Calculated properties

DFT-r2SCAN predicts that zinc platinum fluoride (ZnPtF6) (space group #148) has a calculated direct gap E_g^dir of 2.70 eV. r²SCAN+U gives CsFeSiO4 (space group F-43m) a net magnetic moment μ of 0.00 μ_B/atom. DFT-r2SCAN gives Mn(IO3)2 (space group P21) a largest atomic magnetic moment of 4.15 Bohr magnetons, a μ_0M of 0.00 T and an energy change from FM to the most stable non-FM ordering of -7 meV per magnetic atom. In the lab, it shows an ordered moment of 4.26 μB (for Mn, 1.6 K, neutron powder diffraction). DFT-PBEsol predicts that yttrium copper scandium telluride (YCu2ScTe4) (space group #35) has a volume of 25.4 Å³ per atom.